Calculated properties

| Formula | Space group | Functional | Remark | Energy of formation [eV per atom] | measured |
|---|---|---|---|---|---|
| Hf5TiTe6 | P-62m | DFT-PBEsol | - | -0.74 | - |
| YMn2PN | Cmcm | DFT (LDA) | doubtful: it includes the strain energy of another functional's geometry | -1.14 | - |
| CaSe2O5 | C2/c | DFT-HSE06 | - | -1.46 | - |
| La2NiAgZn | P21/m | WC | doubtful: it includes the strain energy of another functional's geometry | -0.26 | - |
| Pd4Te | Fdd2 | mBEEF | doubtful: it includes the strain energy of another functional's geometry | -0.27 | - |
| ZnGaSnSb3 | Imm2 | BEEF-vdW | doubtful: it includes the strain energy of another functional's geometry | -0.05 | - |
| TaNbO5 | Pmc21 | DFT-r2SCAN | - | -2.93 | - |
| Ti2WRh | P4/mmm | PET-OMat-S (machine-learned potential) | - | -0.45 | - |
| B2Al3N5 | Imm2 | MS2 | doubtful: it includes the strain energy of another functional's geometry | -1.12 | - |
| Ir5Rh4 | I4/mmm | DFT-HSE06 | doubtful: it includes the strain energy of another functional's geometry | -0.02 | - |
| ScPd2Ga | P63/mmc | DFT-PBEsol | - | -0.86 | - |
| Sc3CuAl2 | P4/mmm | DFT-r2SCAN | - | -0.43 | - |
| TiWMoAl | F-43m | rev-vdW-DF2 | doubtful: it includes the strain energy of another functional's geometry | -0.11 | - |
| BaO | P42/mnm | DFT-HSE06 | - | -2.56 | BaO (Fm-3m): formation enthalpy -132.3 kcal/mol, or -2.869 eV/atom (298 K) |
| Ru3Rh | Imm2 | MACE-MPA-0 (machine-learned potential) | - | 0.01 | - |
| Rb2MgCl2I2 | I4/mmm | r²SCAN+rVV10 | - | -2.06 | - |
| YSc5Ga2O2 | Amm2 | DFT-PBEsol | - | -1.57 | - |
| HfZr2Se3Te3 | Cm | rVV10 | - | -1.05 | - |
| Ta4AuC3 | P63/mmc | optB88-vdW | doubtful: it includes the strain energy of another functional's geometry | -0.63 | - |
| tetra-auricupride (AuCu) | - | r²SCAN+SOC | doubtful: it includes the strain energy of another functional's geometry | -0.07 | formation enthalpy -18 kJ/mol, or -0.0932 eV per atom (at 320 K, by liquid tin solution calorimetry) |
| TaWMo3 | Cm | PET-OMAD-S (machine-learned potential) | - | -0.06 | - |
| Au6GeBi2 | P-3m1 | DFT-PBEsol | - | 0.02 | - |
| Ru12Al2Ga | I4/m | DFT-r2SCAN | - | -0.06 | - |
| RbNbCl6 | R-3 | DFT-HSE06 | - | -1.58 | - |